Task: estimate the DFT-PBEsol result for D022 TiAl₃.
Answer: unit-cell parameter a 3.817 Å and cell parameter along the c axis 8.556 Å
Measurements on it find a = 3.846, c = 8.607 Å.

Q: What does DFT-PBE give for alpha-Bi₂O₃ (P2₁/c, monoclinic)?
A: The unit-cell parameter a is 5.936 Å, the unit cell dimension b is 8.360 Å, the cell parameter along the c axis is 7.572 Å and the lattice parameter β is 112.65 deg.
As measured, it has a = 5.849, b = 8.166, c = 7.51 Å (monoclinic alpha, P21/c setting, on the paper's own axes).

Q: What does optB88-vdW give for CsLu₇Se₁₁ (Cmce, orthorhombic)?
A: The unit-cell parameter a is 15.933 Å, the unit cell dimension b is 13.918 Å and the cell parameter along the c axis is 19.590 Å.
When it is measured, a = 15.849, b = 13.858, c = 19.509 Å (293 K, diffraction, on the paper's own axes).

Q: What does DFT-r2SCAN give for Cr₂GaC (P6₃/mmc, hexagonal)?
A: The unit-cell parameter a is 2.963 Å and the cell parameter along the c axis is 12.474 Å.
Experiment gives Cr2GaC (P63/mmc) a = 2.884, c = 12.605 Å (powder XRD).

Task: estimate the r2SCAN+D4 result for GdRu2 (P63/mmc).
Answer: unit-cell parameter a 5.258 Å and cell parameter along the c axis 8.907 Å
Measurements on it find a = 5.271, c = 8.904 Å (MgZn2 type).

Q: What does vdW-DF3-opt2 give for rock-salt LaS?
A: The unit-cell parameter a is 5.841 Å.
Measurements on LaS (Fm-3m) find a = 5.84 Å (rock-salt).

Task: estimate the DFT-PBEsol result for Mn₃Si (Fm-3m, cubic).
Answer: unit-cell parameter a 5.551 Å
Experimentally, Mn3Si (Fm-3m) has a = 5.722 Å (DO3).

Q: What does revTPSS give for vuorelainenite (MnV₂O₄)?
A: The unit-cell parameter a is 8.450 Å.
Experiment gives it a = 8.522 Å (cubic spinel, 298 K).

Task: estimate the OFR2 result for argyrodite-type Ag₇AsS₆.
Answer: unit-cell parameter a 10.406 Å
When it is measured, a = 10.475 Å (diffraction).

Q: What does MS2 give for B2 LaMg?
A: The unit-cell parameter a is 3.935 Å.
Experiment gives it a = 3.98 Å (B2).

Q: What does SCAN give for hexagonal La₂O₃ (P-3m1, trigonal)?
A: The unit-cell parameter a is 3.921 Å and the cell parameter along the c axis is 6.118 Å.
Experiment gives it a = 3.945, c = 6.151 Å (hexagonal).

Task: estimate the r2SCAN+D4 result for SrFe₁₂O₁₉ (P6₃/mmc, hexagonal).
Answer: unit-cell parameter a 5.848 Å and cell parameter along the c axis 22.918 Å
When SrFe12O19 (P63/mmc) is measured, a = 5.864, c = 23.03 Å (magnetoplumbite (M-type), 298 K).

Q: What does rVV10 give for hexagonal Ce₂O₃?
A: The unit-cell parameter a is 3.867 Å and the cell parameter along the c axis is 6.089 Å.
In the lab, Ce2O3 (P-3m1) shows a = 3.892, c = 6.059 Å (trigonal A-type sesquioxide, 300 K, neutron powder diffraction).

Q: What does HSE06+D3 give for HgCr₂Se₄ (Fd-3m, cubic) (remark: D3 may have made this false)?
A: The unit-cell parameter a is 10.645 Å.
Experiment gives it a = 10.753 Å (spinel, 298 K).

Q: What does vdW-DF-cx give for AsI₃ (R-3, rhombohedral) (remark: it relaxed far from the starting structure)?
A: The unit-cell parameter a is 7.064 Å and the cell parameter along the c axis is 19.993 Å.
When it is measured, a = 7.193, c = 21.372 Å.

Q: What does rev-vdW-DF2 give for Rb₂ZrF₆ (P-3m1, trigonal)?
A: The unit-cell parameter a is 6.134 Å and the cell parameter along the c axis is 4.790 Å.
When Rb2ZrF6 (P-3m1) is measured, a = 6.16, c = 4.82 Å (X-ray diffraction).